Mn2Ga2S5 (P-3m1) by rVV10 (remark: not the ground state) → mean atomic volume 20.2 Å^3/atom
PtRuMoTi (Pmmm, No. 47) by DFT-PBEsol → mean atomic volume 14.6 Å^3/atom
La2SbS (C2/m, No. 12) by r²SCAN+D3(BJ) → mean atomic volume 30.3 Å^3/atom
SiTeH2 (Cm) by r²SCAN+rVV10 (remark: doubtful: it relaxed to a cell whose proportions differ from the given one's by over 8%) → mean atomic volume 24.2 Å^3/atom
BiTl2CsF6 (R3, No. 146) by DFT (r2SCAN) (remark: doubtful: two programs disagree under PBEsol) → mean atomic volume 22.2 Å^3/atom
Zn2SSe (I41/amd), at 2 GPa by DFT (r2SCAN) → mean atomic volume 17.1 Å^3/atom
AlB3N3Sb (Cm, No. 8) by PET-OMat-S (machine-learned potential) → mean atomic volume 12.6 Å^3/atom
Na2TiTeO6 (R3), -0.8% biaxial strain in the (0001) plane by hybrid DFT (HSE06) → mean atomic volume 12.3 Å^3/atom
LuYO3 (Pnma, No. 62) by r²SCAN+D3(BJ) → mean atomic volume 13.4 Å^3/atom
HgMgS2 (P-4m2, No. 115) by DFT (LDA) → mean atomic volume 23.2 Å^3/atom
La3GeTe2 (P-3m1) by DFT-PBEsol → mean atomic volume 31.8 Å^3/atom
Li3TeH (Pm-3m) by DFT (r2SCAN) → mean atomic volume 14.8 Å^3/atom
TiHf2SiO8 (Cmm2, No. 35) by DFT-PBEsol → mean atomic volume 10.7 Å^3/atom
HgW8 (I4/mmm, No. 139), uniaxially strained by +1.2% along [001] by HISS → mean atomic volume 16.2 Å^3/atom
ZrSnF6 (Fm-3m, No. 225) by DFT (r2SCAN) → mean atomic volume 21.5 Å^3/atom [observed: ZrSnF6 (P2/c): volume 13.83 Å³/atom (295 K, diffraction)]
Ga2TeS (R3m), at 2 GPa by PET-OMat-S+D3(BJ) (machine-learned potential) → mean atomic volume 24.2 Å^3/atom
VAlO4 (Fd-3m, No. 227) by r²SCAN+D3(BJ)-ATM → mean atomic volume 10.9 Å^3/atom
In3Rh2La3 (P-62m, No. 189) by DFT (r2SCAN) → mean atomic volume 25.7 Å^3/atom
SnAu4Sb (P4/mmm, No. 123) by PET-OMat-S (machine-learned potential) → mean atomic volume 20.8 Å^3/atom
scheelite-type CaMoO4 (I41/a), -2% biaxial strain in the (001) plane by SCAN → mean atomic volume 12.5 Å^3/atom [observed: unstrained CaMoO4 (I41/a): volume 12.98 Å³/atom (diffraction)]
AuPbSb (F-43m) by SCAN+rVV10 → mean atomic volume 26.4 Å^3/atom
GaPt4Si (P4/mmm, No. 123) by DFT-PBEsol → mean atomic volume 15.7 Å^3/atom
ZnBe4Se5 (R3m, No. 160) by PET-OMat-S (machine-learned potential) → mean atomic volume 18.6 Å^3/atom
Ba2SSe (R-3m), -2.4% uniaxial strain along [0001] by hybrid DFT (HSE06) → mean atomic volume 34.3 Å^3/atom